In2Rh (I4/mcm, #140) | MACE-MPA-0 (machine-learned potential) | modulus of rigidity (Hill average) 40.29 GPa | Hill Young's modulus EH 101.9 GPa | elastic constant C11 117.3 GPa | elastic constant C12 69.68 GPa | elastic constant C13 35.18 GPa | elastic constant C33 134.3 GPa
Au2NiZn (P4mm, #99) | PET-OMat-S (machine-learned potential) | modulus of rigidity (Hill average) 23.43 GPa | Hill Young's modulus EH 66.43 GPa | elastic constant C11 153.5 GPa | elastic constant C12 121.0 GPa | elastic constant C13 130.9 GPa | elastic constant C33 139.0 GPa
AgCl6CsFrGa (F-43m, #216) | PBEsol+SOC | modulus of rigidity (Hill average) 12.08 GPa | Hill Young's modulus EH 32.38 GPa | elastic constant C11 46.05 GPa | elastic constant C12 27.53 GPa | elastic constant C44 14.44 GPa
Cd5HgSe4Te2 (P3m1) | DFT (PBEsol) | modulus of rigidity (Hill average) 13.69 GPa | Hill Young's modulus EH 37.45 GPa | elastic constant C11 65.98 GPa | elastic constant C12 40.65 GPa | elastic constant C13 33.69 GPa | elastic constant C33 77.27 GPa
Bi6Ga5In (P3m1, #156) | DFT (PBEsol) | modulus of rigidity (Hill average) 15.84 GPa | Hill Young's modulus EH 42.01 GPa | elastic constant C11 63.43 GPa | elastic constant C12 31.33 GPa | elastic constant C13 25.64 GPa | elastic constant C33 70.07 GPa
Mo5Ta (P-3m1, #164) | EAM (force field) | modulus of rigidity (Hill average) 114.1 GPa | Hill Young's modulus EH 298.4 GPa | elastic constant C11 408.1 GPa | elastic constant C12 181.4 GPa | elastic constant C13 184.7 GPa | elastic constant C33 406.0 GPa
Ga3IrRh2 (P4/mmm, #123) | PET-OMat-S (machine-learned potential) | modulus of rigidity (Hill average) 56.82 GPa | Hill Young's modulus EH 154.8 GPa | elastic constant C11 251.4 GPa | elastic constant C12 150.8 GPa | elastic constant C13 162.5 GPa | elastic constant C33 232.1 GPa
Mg4PbSe5 (Imm2, #44) | DFT (PBEsol) | modulus of rigidity (Hill average) 6.32 GPa | Hill Young's modulus EH 18.07 GPa | polycrystalline Poisson's ratio ν (Hill average) 0.429 | polycrystalline longitudinal sound velocity 3.526 km/s | speed of sound (shear waves, polycrystal) 1.240 km/s
Al3Co2Cu3NiZn3 (Cmm2, #35) | SevenNet-0 (machine-learned potential) | modulus of rigidity (Hill average) 29.61 GPa | Hill Young's modulus EH 82.52 GPa | largest normal-mode wavenumber at the simulation cell's Brillouin-zone center 322.2 cm⁻¹ | alloy formation enthalpy from the P4mm parent compounds NiCuZnAl and CoCuZnAl 3.302 meV/atom | polycrystalline Poisson's ratio ν (Hill average) 0.393 | polycrystalline longitudinal sound velocity 4.872 km/s
Co2Ge2STe3 (R3m, #160) | SevenNet-0 (machine-learned potential) | modulus of rigidity (Hill average) 6.23 GPa | Hill Young's modulus EH 17.72 GPa | elastic constant C11 55.43 GPa | elastic constant C12 48.89 GPa | elastic constant C13 24.94 GPa | elastic constant C33 45.21 GPa
NTi3 (R-3c, #167) | MACE-MPA-0 (machine-learned potential) | modulus of rigidity (Hill average) 64.99 GPa | Hill Young's modulus EH 168.9 GPa | elastic constant C11 210.9 GPa | elastic constant C12 97.68 GPa | elastic constant C13 90.80 GPa | elastic constant C33 294.2 GPa
LiMg2Se4Tl (Cm, #8) | MACE-MPA-0 (machine-learned potential) | modulus of rigidity (Hill average) 14.23 GPa | Hill Young's modulus EH 37.25 GPa | polycrystalline Poisson's ratio ν (Hill average) 0.308 | polycrystalline longitudinal sound velocity 3.465 km/s | speed of sound (shear waves, polycrystal) 1.824 km/s | Debye temperature derived from elastic moduli 200.1 K
AuPtY2 (Fm-3m, #225) | PET-OMAD-S (machine-learned potential) | modulus of rigidity (Hill average) 37.72 GPa | Hill Young's modulus EH 101.0 GPa | elastic constant C11 149.1 GPa | elastic constant C12 82.52 GPa | elastic constant C44 40.99 GPa | polycrystalline Poisson's ratio ν (Hill average) 0.339
BeMgSe2 (Cm, #8) | PET-OMAD-S (machine-learned potential) | modulus of rigidity (Hill average) 26.72 GPa | Hill Young's modulus EH 69.58 GPa | polycrystalline Poisson's ratio ν (Hill average) 0.302 | polycrystalline longitudinal sound velocity 5.001 km/s | speed of sound (shear waves, polycrystal) 2.663 km/s | Debye temperature derived from elastic moduli 320.7 K
Cd7S5Se2 (R3m, #160) | Stillinger-Weber (force field) | modulus of rigidity (Hill average) 38.18 GPa | Hill Young's modulus EH 94.16 GPa | elastic constant C11 112.5 GPa | elastic constant C12 33.81 GPa | elastic constant C13 30.12 GPa | elastic constant C33 116.3 GPa
La2Ag3Zn (Cm) | PET-OMat-S (machine-learned potential) | modulus of rigidity (Hill average) 16.46 GPa | Hill Young's modulus EH 44.76 GPa | polycrystalline Poisson's ratio ν (Hill average) 0.360 | polycrystalline longitudinal sound velocity 3.140 km/s | speed of sound (shear waves, polycrystal) 1.469 km/s | Debye temperature derived from elastic moduli 170.2 K
NiRhRu (I4mm, #107) | SevenNet-0 (machine-learned potential) | modulus of rigidity (Hill average) 61.37 GPa | Hill Young's modulus EH 170.1 GPa | elastic constant C11 397.9 GPa | elastic constant C12 151.5 GPa | elastic constant C13 207.8 GPa | elastic constant C33 305.1 GPa
HfMoN6Ti4 (P4/mmm, #123) | PET-OMAD-S (machine-learned potential) | modulus of rigidity (Hill average) 122.2 GPa | Hill Young's modulus EH 317.3 GPa | elastic constant C11 428.2 GPa | elastic constant C12 239.5 GPa | elastic constant C13 114.5 GPa | elastic constant C33 568.3 GPa
MoNa2O2Te2 (C2/c, #15) | r2SCAN meta-GGA | modulus of rigidity (Hill average) 6.07 GPa | Hill Young's modulus EH 15.97 GPa | polycrystalline Poisson's ratio ν (Hill average) 0.316 | polycrystalline longitudinal sound velocity 2.472 km/s | speed of sound (shear waves, polycrystal) 1.282 km/s
Cs2Y2CaMgSe6 (Amm2) | PET-MAD-S 1.6 (machine-learned potential) | modulus of rigidity (Hill average) 13.64 GPa | Hill Young's modulus EH 33.90 GPa | polycrystalline Poisson's ratio ν (Hill average) 0.243 | polycrystalline longitudinal sound velocity 3.138 km/s | speed of sound (shear waves, polycrystal) 1.829 km/s | Debye temperature derived from elastic moduli 187.7 K
Ta3NbAu (Cm) | MACE-MPA-0 (machine-learned potential) | modulus of rigidity (Hill average) 50.07 GPa | Hill Young's modulus EH 137.6 GPa | largest normal-mode wavenumber at the simulation cell's Brillouin-zone center 150.7 cm⁻¹ | alloy formation enthalpy from the I4/m parent compounds Ta4Au and Nb4Au 2.051 meV/atom | polycrystalline Poisson's ratio ν (Hill average) 0.374 | polycrystalline longitudinal sound velocity 4.021 km/s
LaPtSn2Si (I4mm) | PET-OMat-S (machine-learned potential) | modulus of rigidity (Hill average) 32.26 GPa | Hill Young's modulus EH 85.92 GPa | elastic constant C11 125.3 GPa | elastic constant C12 59.59 GPa | elastic constant C13 67.44 GPa | elastic constant C33 127.0 GPa
BaMnO6W (P312, #149) | CHGNet 0.3.0 (machine-learned potential) | modulus of rigidity (Hill average) 28.15 GPa | Hill Young's modulus EH 74.93 GPa | elastic constant C11 137.9 GPa | elastic constant C12 70.67 GPa | elastic constant C13 46.95 GPa | elastic constant C33 87.28 GPa
PdY3Zn2 (P4/mmm, #123) | PET-OMat-S (machine-learned potential) | modulus of rigidity (Hill average) 31.56 GPa | Hill Young's modulus EH 81.74 GPa | elastic constant C11 104.7 GPa | elastic constant C12 51.41 GPa | elastic constant C13 46.85 GPa | elastic constant C33 99.44 GPa
strontium carbonate (SrCO3) (Ama2, #40) | SevenNet-l3i5 (machine-learned potential) | modulus of rigidity (Hill average) 17.17 GPa | Hill Young's modulus EH 45.72 GPa | polycrystalline Poisson's ratio ν (Hill average) 0.332 | polycrystalline longitudinal sound velocity 4.551 km/s | speed of sound (shear waves, polycrystal) 2.284 km/s | Debye temperature derived from elastic moduli 309.9 K; vs observed: SrCO3 (Pnma): shear modulus = 31 GPa (Brillouin scattering), longitudinal speed of sound = 5.3 km/s (isotropic average from Brillouin elastic constants), transverse speed of sound = 2.8 km/s (isotropic average from Brillouin elastic constants)
Cu3AsSe3S (R3m) | PET-OMat-S (machine-learned potential) | modulus of rigidity (Hill average) 17.83 GPa | Hill Young's modulus EH 49.05 GPa | largest normal-mode wavenumber at the simulation cell's Brillouin-zone center 282.2 cm⁻¹ | alloy formation enthalpy from the P-43m parent compounds Cu3AsS4 and Cu3AsSe4 4.312 meV/atom | polycrystalline Poisson's ratio ν (Hill average) 0.375 | polycrystalline longitudinal sound velocity 4.133 km/s
Ba3GeO (Pm-3m, #221) | DFT (PBEsol) | modulus of rigidity (Hill average) 26.98 GPa | Hill Young's modulus EH 66.78 GPa | elastic constant C11 83.86 GPa | elastic constant C12 21.69 GPa | elastic constant C44 24.54 GPa | polycrystalline Poisson's ratio ν (Hill average) 0.238
Ga3InP2Sb2 (R3m, #160) | DFT-LDA | modulus of rigidity (Hill average) 34.79 GPa | Hill Young's modulus EH 88.12 GPa | elastic constant C11 112.2 GPa | elastic constant C12 37.66 GPa | elastic constant C13 32.81 GPa | elastic constant C33 136.4 GPa
Mo3Al5 (Cmmm) | PET-OMAD-S (machine-learned potential) | modulus of rigidity (Hill average) 72.19 GPa | Hill Young's modulus EH 188.3 GPa | polycrystalline Poisson's ratio ν (Hill average) 0.305 | polycrystalline longitudinal sound velocity 6.579 km/s | speed of sound (shear waves, polycrystal) 3.488 km/s | Debye temperature derived from elastic moduli 472.8 K
In2Al3P5 (R3m) | PET-OMat-S (machine-learned potential) | modulus of rigidity (Hill average) 38.73 GPa | Hill Young's modulus EH 98.49 GPa | elastic constant C11 128.8 GPa | elastic constant C12 45.83 GPa | elastic constant C13 38.36 GPa | elastic constant C33 144.3 GPa
Co2Fe2NiPt (P4/mmm, #123) | EAM (force field) | modulus of rigidity (Hill average) 66.03 GPa | Hill Young's modulus EH 177.8 GPa | elastic constant C11 229.1 GPa | elastic constant C12 184.2 GPa | elastic constant C13 172.5 GPa | elastic constant C33 225.9 GPa
InTi7 (Fm-3m, #225) | DFT (PBEsol) | modulus of rigidity (Hill average) 46.98 GPa | Hill Young's modulus EH 124.3 GPa | elastic constant C11 144.7 GPa | elastic constant C12 103.3 GPa | elastic constant C44 80.52 GPa | polycrystalline Poisson's ratio ν (Hill average) 0.323